r2SCAN+rVV10 predicts that wolframite-type WMgO4 ((001) plane strained biaxially by -0.5%) has a computed smallest direct gap of 3.827 eV. In experiments on WMgO4 (P2/c), the optical gap is 4.17 eV (at an unstated temperature, by ultraviolet–visible spectroscopy, on a sample made by solid-state reaction). DFT-HSE06 predicts that AlRbSe2O8 (No. 164) (P = 8 GPa) has a computed smallest direct gap of 5.437 eV.